Calculated properties

Formula  Space group  System  Method  Remark  Result  experiment
Nb2 Ta1  Fmmm  -0.8% biaxial strain in the (001) plane  LAK  -  density of states within about 0.2 eV of the Fermi level 1.306 states/eV per atom; mean Fermi velocity 5.000 10⁵ m/s  -
C1 Hg2 Sr2 Te1  P-6  at 0.5 GPa  GGA-PBE  -  volume 27.0 Å³ per atom  -
SrCaSTe  R3m  +2% uniaxial strain along [0001], other dimensions held  HSE06@PBE  -  computed smallest direct gap 3.083 eV  -
Gd1 In1 Pr1  Pnma  -  PBE+U  -  formation energy -0.35 eV per atom  -
IrO2  Pa-3  -1% biaxial strain in the (111) plane  r2SCAN+D3(BJ)-ATM+SOC  doubtful  density of states within about 0.4 eV of the Fermi level 0.572 states/eV per atom  -
alpha-bismuth triborate  -  -2.4% uniaxial strain along [001]  GGA-PBE  doubtful: it relaxed to a cell whose proportions differ from the given one's by over 8%; without LO-TO splitting  highest zone-center phonon frequency 1443 cm⁻¹  unstrained BiB3O6 (C2): highest zone-centre phonon 1484 cm⁻¹ (single crystal, 300 K, polarized infrared reflectivity)
ZnAl  R-3m  +3% biaxial strain in the (0001) plane  GGA-PBE  -  volume 16.4 Å³ per atom  -
Rb1 S2 Y1  R-3m  -  GGA-PBE  -  lattice constant a 4.080 Å; lattice constant c 23.03 Å; density 3.579 g/cm³; mean distance to the nearest neighbour 2.918 Å; shortest distance from S to its first shell of neighbours 2.777 Å; longest distance from S to its first shell of neighbours 2.777 Å  a = 4.044 Å (X-ray diffraction)
Hf1 O4 V1  I-4m2  spins ferromagnetic  LAK  doubtful  density of states within about 0.4 eV of the Fermi level 0.431 states/eV per atom; spin polarisation near the Fermi level 99.94 %  -
Nb1 O4 V1  Pc  +1.6% biaxial strain in the (001) plane  CHGNet 0.3.0 (machine-learned potential)  -  volume 11.8 Å³ per atom  -
SnPtSe4  -  sheet, -3% biaxial strain in its plane  r²SCAN  -  computed band gap 0.89 eV  -
Cd2Mg3S3Se2  R3m  -  PET-OMAD-S (machine-learned potential)  -  lowest optical phonon at the zone centre (negative if imaginary) 28.10 cm⁻¹  -
gallium  -  two-dimensional structure  GGA-PBEsol  -  work function 4.15 eV  -
NaCl-type yttrium monoselenide  -  +2.4% biaxial strain in the (001) plane  WC  -  density of states within about 0.2 eV of the Fermi level 0.539 states/eV per atom; mean Fermi velocity 7.734 10⁵ m/s  -
Fe1 Ni1 Pt2  P4/mmm  -  GGA-PBE  -  Drude plasma energy (along c) 5.628 eV; resistivity times mean free path, ρλ (mean over directions) 8.478 10⁻¹⁶ Ω m²; resistivity times mean free path, ρλ (in the basal plane) 8.149 10⁻¹⁶ Ω m²; resistivity times mean free path, ρλ (along c) 9.224 10⁻¹⁶ Ω m²  -
Pd2NiGe2Si  P-4m2  -3.6% biaxial strain in the (001) plane  LDA  -  density of states within about 0.2 eV of the Fermi level 0.276 states/eV per atom  -
As1 Cl1 Ti1  P3m1  +3% biaxial strain in the (0001) plane  HSE  -  computed band gap 1.58 eV  -
Cu2 In1 Ni1  F-43m  -  GGA-PBE  -  formation energy -0.01 eV per atom  -
C3 Ge2 Si3 Sn2  R3m  +2% biaxial strain in the (0001) plane, other dimensions held  GGA-PBEsol  -  energy relative to the unstrained cell 10.22 meV/atom; mean in-plane stress, positive in tension 4.751 GPa  -
BST50  Pm  -1.5% uniaxial strain along [100]  HSE  -  computed band gap 3.41 eV  BaSrTi2O6 (alloy, Pm-3m): band gap 3.46 eV (film, optical absorption edge)
Cd2 S1 Se1  P3m1  -  GGA-PBE  doubtful  mean electronic relative permittivity 7.317; long-wavelength refractive index (mean over directions) 2.705  Cd2 S1 Se1 (alloy, P63mc): refractive index 2.35 (film, transmission)
Ba2HfZrO6  Fm-3m  -  GGA-PBEsol  -  formation energy -3.44 eV per atom  -
Ba1 Ca2 O1 Pb1  P4/mmm  -  WC  -  volume 26.0 Å³ per atom  -
Mo3 S2 Se6 W1  Cm  -3% biaxial strain in the (100) plane  GFN1-xTB (tight binding)  doubtful: it relaxed to a cell whose proportions differ from the given one's by over 8%  mean electron effective mass 0.73 electron masses  -
CuGeO2  P4/nmm  -  LDA  -  volume 12.5 Å³ per atom  -
Al1 In1 P2  R3m  +2% biaxial strain in the (0001) plane  HSE03  -  computed smallest direct gap 1.754 eV  Al0.5In0.5P (alloy, F-43m): smallest direct gap 2.61 eV (film, 6e+17 carriers per cm³, p-type cladding layer in laser structure, photoreflectance)
I2 Na1 Tl1  P4/mmm  -  MACE-MPA-0 (machine-learned potential)  -  formation energy -1.00 eV per atom  -
Au4 Bi1 In1  R3  +3% uniaxial strain along [0001]  GGA-PBEsol  -  lattice constant a 5.490 Å; lattice constant c 13.97 Å; density 15.19 g/cm³; mean distance to the nearest neighbour 2.864 Å; shortest distance from In to its first shell of neighbours 2.961 Å; mean transverse strain -1.221 %  -
N2 Se2 V1 W1  P4/mmm  -  PBE+D3(BJ)  -  volume 14.0 Å³ per atom  -
AgCu2Au  P3m1  -1.2% biaxial strain in the (10-10) plane  GGA-PBEsol  -  density of states within about 0.2 eV of the Fermi level 0.296 states/eV per atom; mean Fermi velocity 11.07 10⁵ m/s  -
MnP-type palladium monosilicide  Pnma  -  GGA-PBEsol  -  lattice constant a 5.552 Å; lattice constant b 3.456 Å; lattice constant c 6.085 Å; density 7.653 g/cm³; mean distance to the nearest neighbour 2.432 Å; shortest distance from Pd to another atom 2.432 Å  a = 5.617, b = 3.391, c = 6.153 Å (diffraction, on the paper's own axes), density 7.69 g/cm³
Ba1 Ca1 O6 Sn2  Amm2  -  GGA-PBEsol  -  mean electron effective mass 0.26 electron masses  -